HSE06 predicts that the (010) facet of monoclinic Ga3AlAs2Sb2 [Cm, No. 8] (slab thickness = 10.5 Å) has a calculated VBM–CBM gap of 1.1 eV.
HSEsol+SOC predicts that the (100) facet of tetragonal LaCoBN [P4/nmm, No. 129] (slab thickness = 5.5 Å) has a calculated VBM–CBM gap of 0.0 eV.
HSE06 gives the (10-10) facet of trigonal CsKNa2Te2 [P-3m1, No. 164] (slab thickness = 13.9 Å) a calculated VBM–CBM gap of 2.0 eV.
PBEsol+DMFT gives the (10-11) facet of rhombohedral FeCo2Ni2 [R-3m, No. 166] (slab thickness = 4.2 Å) a calculated VBM–CBM gap of 0.0 eV.
HSE06 gives the (100) facet of orthorhombic Rb2GeClBr3 [Immm, No. 71] (slab thickness = 7.8 Å) a calculated VBM–CBM gap of 2.3 eV.
PBEsol+D3(BJ) predicts that orthorhombic Rb2GeClIBr2 [Immm, No. 71] has a calculated VBM–CBM gap of 0.7 eV.
HSE06 predicts that the (110) surface of SrCa5Zn4 [P4/mmm] (7.8 Å film) has a calculated VBM–CBM gap of 0.0 eV.
HSE06 predicts that the (100) facet of orthorhombic La3Pd [Pnma, No. 62] (slab thickness = 7.2 Å) has a calculated VBM–CBM gap of 0.0 eV.
HSE06 gives the (101) surface of MoNi4 [I4/m] (6.0 Å film) a calculated VBM–CBM gap of 0.0 eV. Measurements on bulk MoNi4 (I4/m) find a band gap of 0 eV (metallic, no gap).
HSEsol predicts that a sheet of monoclinic SnGeBi4Te8 [P2/m, No. 10] (1 layer thick) has a calculated VBM–CBM gap of 1.0 eV.
HSE06 gives the (11-20) facet of trigonal Pb2SnSTe2 [P3m1, No. 156] (slab thickness = 6.6 Å) a calculated VBM–CBM gap of 1.0 eV.
HSE06 gives trigonal InSn2Te3 [P-3m1, No. 164] a calculated VBM–CBM gap of 0.0 eV.
PBEsol gives the (001) surface of Y5Ir2 [C2/c] (7.1 Å film) a calculated VBM–CBM gap of 0.0 eV.
HSE06 predicts that the (001) facet of orthorhombic MgZr3 [Pmmn, No. 59] (slab thickness = 11.0 Å) has a calculated VBM–CBM gap of 0.0 eV.
TASK predicts that the (10-10) facet of trigonal Fr2ThI6 [P-3m1, No. 164] (slab thickness = 7.3 Å) has a calculated VBM–CBM gap of 4.0 eV.
optB86b-vdW predicts that the (010) facet of orthorhombic YB2C [Pbam, No. 55] (slab thickness = 3.4 Å) has a calculated VBM–CBM gap of 0.0 eV.
LDA predicts that monoclinic Sn3S2Se4 [C2/m, No. 12] has a calculated VBM–CBM gap of 0.7 eV.
OFR2 predicts that the (010) facet of monoclinic Ga3Al2P2Sb3 [Cm, No. 8] (slab thickness = 8.3 Å) has a calculated VBM–CBM gap of 1.0 eV.
HSEsol gives the (100) facet of monoclinic ordered In0.5Al0.5S [C2, No. 5] (slab thickness = 20.0 Å) a calculated VBM–CBM gap of 1.6 eV.
mTASK gives a sheet of monoclinic niobium oxide dibromide [C2, No. 5] (thickness of 2 layers) a calculated VBM–CBM gap of 1.5 eV.
HSE06 gives the (010) facet of monoclinic Hf2PtGe2 [C2/m, No. 12] (slab thickness = 4.0 Å) a calculated VBM–CBM gap of 0.0 eV.
r2SCAN+SOC gives the (010) facet of orthorhombic BaCu2Ga5 [Immm, No. 71] (slab thickness = 14.2 Å) a calculated VBM–CBM gap of 0.0 eV.
HISS gives the (10-11) facet of hexagonal MgNi6Ge6 [P6/mmm, No. 191] (slab thickness = 3.8 Å) a calculated VBM–CBM gap of 0.0 eV.
HISS predicts that the (101) facet of tetragonal PdFeOTe [P4/nmm, No. 129] (slab thickness = 3.5 Å) has a calculated VBM–CBM gap of 0.0 eV.
PBEsol+DMFT predicts that TlFeBr3 [Pnma] has a calculated VBM–CBM gap of 1.9 eV.
optB86b-vdW gives the (11-20) surface of Ge2STe [R3m] (4.0 Å film) a calculated VBM–CBM gap of 0.9 eV.
HSE12s gives the (001) facet of orthorhombic LaFeSi2 [Cmcm, No. 63] (slab thickness = 6.0 Å) a calculated VBM–CBM gap of 0.0 eV.
HSE06 gives the (11-20) facet of trigonal BaSrCu2Si2 [P-3m1, No. 164] (slab thickness = 4.1 Å) a calculated VBM–CBM gap of 0.0 eV.
HSE06 gives the (100) facet of tetragonal TaNbIn [I4mm, No. 107] (slab thickness = 8.7 Å) a calculated VBM–CBM gap of 0.0 eV.
HSE12s gives monoclinic Zr2Ta3Si4 [P21/c, No. 14] a calculated VBM–CBM gap of 0.0 eV.
PBEsol+DMFT gives the (110) facet of tetragonal ScNiCu [I4mm, No. 107] (slab thickness = 4.5 Å) a calculated VBM–CBM gap of 0.0 eV.
PBEsol predicts that the (100) facet of tetragonal BeCN2 [I-4m2, No. 119] (slab thickness = 11.8 Å) has a calculated VBM–CBM gap of 3.7 eV.